DFT results

Calculations on CSi3 (P-4m2) with PET-OMAD-S (machine-learned potential) yield a frequency of the lowest Γ-point optical mode (negative values denote imaginary frequencies) of 210.7 1/cm.

Calculations on Cu6AlGe (Pmm2) (-2% biaxial strain parallel to (100)) with r2SCAN yield a DOS within ~0.2 eV of EF of 0.263 states/eV per atom, an E(ε) − E(0) of 9.054 meV atom⁻¹ and a mean in-plane stress σ∥ (positive = tensile) of -6.304 GPa.

With PET-MAD-S 1.6+D3(BJ) (machine-learned potential), we obtain for LiAsWO6 (Imma) an arithmetic mean of the Voigt and Reuss shear moduli of 99.65 GPa, a modulus of elasticity (Hill average) of 241.3 GPa, a Poisson's ratio from the Hill-averaged bulk and shear moduli of 0.211, a polycrystalline longitudinal sound velocity of 7.318 km/s, a transverse sound velocity vt of the polycrystalline aggregate of 4.429 km/s and a Debye temperature from elastic wave velocities of 617.7 K.

With PBE, we obtain for cubic lead(II) titanate (Pm-3m) (Pmmm initial structure) a theoretical direct gap Eg,dir of 1.619 eV.

With SevenNet-l3i5 (machine-learned potential), we obtain for Pd2ScHg (Fm-3m) (remark: doubtful: the cell is unstable against strain in DFT) a C11 of 112.9 GPa, a C12 of 129.3 GPa and a C44 of 39.25 GPa.

With LDA, we obtain for SrNbO3 (P4/mbm) (+1.6% axial strain in the [001] direction) a theoretical electronic band gap of 0.00 eV.

Calculations on MnPC (Pmm2) with revTPSS yield a net spin moment of 1.01 μB per atom.

With PBE, we obtain for ordered Mg0.5Zn0.5Se (R3m) an arithmetic mean of the Voigt and Reuss shear moduli of 19.30 GPa, a modulus of elasticity (Hill average) of 51.00 GPa, a C11 of 77.73 GPa, a C12 of 33.91 GPa and a C13 of 29.69 GPa.

Calculations on Ir3PdGeSi3 (Pm) with PBEsol yield an average of the 10 shortest interatomic distances from the Ir site of 2.656 Å.

With PBE, we obtain for CoNi7Si4 (P-3m1) a crystal density of 7.347 g/cm³, an avg. NN distance rNN of 2.334 Å, a lattice constant a of 3.903 Å, a c-axis lattice parameter of 9.973 Å and an average of the 14 shortest interatomic distances from the Co site of 2.558 Å.

In the lab, HfO2 (amorphous) shows a band gap of 5.7 eV (electron energy loss spectroscopy). With B3LYP, we obtain for t-hafnium(IV) oxide a theoretical electronic band gap of 6.52 eV.

Calculations on Ru3NiCuAl3 (Amm2) ((001) plane strained biaxially by +1%, remaining dimensions unchanged) with MACE-MPA-0 (machine-learned potential) yield an E(ε) − E(0) of 3.323 meV atom⁻¹ and a mean in-plane stress σ∥ (positive = tensile) of 3.939 GPa.

Calculations on BePr3PSe4 (P-43m) (under an applied pressure of 2 GPa) with PBEsol yield a lattice constant a of 6.132 Å, a crystal density of 5.608 g/cm³, an avg. NN distance rNN of 2.488 Å, a min. Be–1NN distance of 2.145 Å, a maximum distance from Be to its first-shell neighbors of 2.145 Å and a ΔV/V of -3.087 %.

Calculations on K3ScI6 (Fm-3m) with PET-OMat-S (machine-learned potential) yield an average volume per atom of 48.5 Å³ per atom.

In experiments on Na4SiO4 (P-1), the volume is 12.71 Å³/atom (diffraction). With PBE, we obtain for tetrasodium silicate (P-1) an average volume per atom of 13.3 Å³ per atom.

Calculations on Ga5N2As3 (Imm2) (under an applied pressure of 12 GPa) with r2SCAN yield a lattice constant a of 3.535 Å, a cell parameter along the b axis of 18.39 Å, a c-axis lattice parameter of 4.867 Å, a crystal density of 6.310 g/cm³, an avg. NN distance rNN of 2.094 Å and a min. N–1NN distance of 1.941 Å.

With r2SCAN, we obtain for TiSiO4 (P-6m2) (+3% uniaxial strain along [1-100]) an average volume per atom of 20.5 Å³ per atom.

Calculations on a 2D slab of silicon monophosphide (under an in-plane biaxial strain of +1%) with r2SCAN yield a CBM effective mass of 0.27 m_e.

With rev-vdW-DF2, we obtain for In2Al4N5Sb (P3m1) an average volume per atom of 14.5 Å³ per atom.

Calculations on ordered InP0.25As0.5Sb0.25 (I-42m) with PBE yield an average volume per atom of 30.2 Å³ per atom.

With rigid-ion Morse (force field), we obtain for ordered Ba0.5Sr0.5ZrO3 (Amm2) (-1% biaxial strain parallel to (001)) (remark: doubtful) an E(ε) − E(0) of 3.187 meV atom⁻¹ and a mean in-plane stress σ∥ (positive = tensile) of -3.563 GPa.

Calculations on a 2D slab of TaSn3Se8 (under an in-plane biaxial strain of +3%) with PET-OMat-S (machine-learned potential) yield an E(ε) − E(0) of 15.49 meV atom⁻¹ and a mean in-plane 2D stress (positive = tensile) of 1.787 N/m.

With GW (G0W0@PBEsol), we obtain for TiGeO4 (Cmmm) (+2% biaxial strain in the (100) plane) a theoretical electronic band gap of 2.62 eV.

In the lab, NbN (hexagonal epsilon-NbN, P63/mmc) shows a Poisson's ratio of 0.272 (ceramic, 300 K, ultrasonic interferometry), a longitudinal speed of sound of 8.77 km/s (ceramic, 300 K, ultrasonic interferometry) and a transverse speed of sound of 4.91 km/s (ceramic, 300 K, ultrasonic interferometry). In the lab, NbN (phase not stated) shows a Debye temperature of 309 K. With r2SCAN, we obtain for NbN (I41md) a C33 of 646.2 GPa, a C44 of 221.1 GPa, a Poisson's ratio from the Hill-averaged bulk and shear moduli of 0.203, a polycrystalline longitudinal sound velocity of 8.978 km/s, a transverse sound velocity vt of the polycrystalline aggregate of 5.478 km/s and a Debye temperature from elastic wave velocities of 813.1 K.